First-principles data

We ran DFT (r2SCAN) on V3MnGa [C2/m] and found that its mean Bader effective charge QB of V is 0.41 e, its mean Bader effective charge QB of Mn is -0.43 e and its mean Bader effective charge QB of Ga is -0.79 e.
When Y2CoZnC [P4/mmm] is calculated with DFT (r2SCAN), the reflectance at a wavelength of 450 nm is 50 %, the reflectance at a wavelength of 550 nm is 51 %, the reflectance at a wavelength of 633 nm is 47 % and the reflectance at a wavelength of 650 nm is 48 %.
When BaOs2O8 [C2/m] is calculated with r2SCAN+rVV10, the atomic volume is 15.5 Å³ per atom.
We ran r2SCAN+rVV10 on KNa5Bi2 [P3m1] and found that its ⟨V_Bader⟩(K) is 25.3 Å3, its ⟨V_Bader⟩(Na) is 12.9 Å3 and its ⟨V_Bader⟩(Bi) is 85.0 Å3.
When KSrP [Pnma] is calculated with r2SCAN+rVV10, the electron effective mass m* is 0.27 m0.
We ran DFT (r2SCAN) on BaNb2O3(PO4)2 [R-3c] and found that its ⟨V_Bader⟩(Ba) is 24.6 Å3, its ⟨V_Bader⟩(Nb) is 8.9 Å3, its ⟨V_Bader⟩(P) is 2.8 Å3 and its ⟨V_Bader⟩(O) is 15.6 Å3.
We ran r2SCAN shifted to the HSE06 gap on orthorhombic bismuth metasilicate [Cmc21] and found that its long-wavelength limit of the optical refractive index n∞ is 2.11, its high-frequency dielectric constant is 4.45, its optical constant n at 589 nm is 2.16, its long-wavelength birefringence is 0.068, its birefringence (λ = 589 nm) is 0.075 and its Abbe's number is 29.
When SrMg2Cu2Sn2 [R-3m] is calculated with DFT (r2SCAN), the atomic volume is 22.4 Å³ per atom.
When Na2LiAlH6 [R-3] is calculated with DFT (r2SCAN), the valence-band separation Ev1 − Ev2 is 1.90 eV.
We ran r2SCAN+rVV10 on Ba2TbInSe5 [Cmc21] and found that its conduction-band effective mass along a is 0.18 m0, its electron effective mass along the c axis is 0.28 m0 and its effective electron mass in the b direction is 0.51 m0.
When sodium yttrium sulfide (NaYS2) [R-3m] is calculated with DFT (r2SCAN), the effective mass of holes in the a–b plane is 0.92 m0 and the hole effective mass along the c axis is 2.1 m0.
We ran hybrid DFT (HSE06) on zinc ferrite (ZnFe2O4) [P3m1] and found that its highest Fe on-site moment magnitude within atom-centered spheres is 4.05 Bohr magnetons and its highest O on-site moment magnitude within atom-centered spheres is 0.31 Bohr magnetons. Experimentally, ZnFe2O4 (Fd-3m) has an ordered moment of 3 μB (single crystal, for Fe, 6 K, single-crystal neutron diffraction).
When CuAuF6 [R-3] is calculated with DFT (r2SCAN), the modulus of rigidity (G) is 23.9 GPa, the Young's modulus of elasticity is 54.6 GPa, the negative ratio of transverse to axial strain is 0.14, the density is 5.96 g cm⁻³, the bulk modulus B is 20.3 GPa and the Ranganathan–Ostoja-Starzewski anisotropy index is 4.9.
When Zr6NiSi2 [P-62m] is calculated with DFT (r2SCAN), the atomic volume is 19.3 Å³ per atom.
When Mg2Ga9Al [P4/mmm] is calculated with DFT (r2SCAN), the hyperbolic bandwidth is 0.00 eV and the mean imaginary dielectric constant ε₂ due to interband transitions at wavelengths of 800 to 2500 nm is 110.
When LaY14Sc [P4/mmm] is calculated with DFT (r2SCAN), the magnetic moment on the lanthanum atom is -0.04 Bohr magnetons and the magnetic moment on the scandium atom is 0.72 Bohr magnetons.
When NiCuSn4 [P4/mmm] is calculated with DFT (r2SCAN), the calculated band-gap energy (incl. SOC) is 0.00 eV.
When CuAuF4 [P-1] is calculated with DFT (r2SCAN), the C24 is -5.1 GPa, the C25 is 6.6 GPa, the C26 is -3.2 GPa, the C34 is -18.1 GPa, the C35 is 24.6 GPa and the C36 is -5.8 GPa.
When TaAlSi [Fdd2] is calculated with DFT (r2SCAN), the ⟨V_Bader⟩(Ta) is 17.6 Å3, the ⟨V_Bader⟩(Al) is 9.2 Å3 and the ⟨V_Bader⟩(Si) is 19.2 Å3.
We ran r2SCAN+rVV10 on SnTe5 [C2/m] and found that its lightness (L*) is 79, its color coordinate a* is 2, its CIELAB yellow-blue coordinate b* is -7 and its colour coordinate C* (CIELAB) is 8.
We ran DFT (r2SCAN) on Mg3AgZn2 [P4/mmm] and found that its ⟨V_Bader⟩(Mg) is 6.4 Å3, its ⟨V_Bader⟩(Ag) is 30.0 Å3 and its ⟨V_Bader⟩(Zn) is 28.2 Å3.
We ran DFT (r2SCAN) on La6Ru3Te [P21/m] and found that its ħω_p is 1.82 eV, its RMS Fermi velocity is 2.85 ×10⁵ m/s, its ρ·λ is 45.0 ×10⁻¹⁶ Ω m², its plasma frequency along the direction where it is lowest is 1.42 eV, its maximum Drude plasma frequency is 2.25 eV and its ρ × λ (best axis) is 31.6 ×10⁻¹⁶ Ω m².
We ran r2SCAN+U on LiAg3Mn2O6 [C2/m] and found that its formation energy from the elements is -1.40 eV/atom.
We ran DFT (r2SCAN) on Sr2CuIn7 [P-4m2] and found that its formation energy from the elements is -0.35 eV/atom.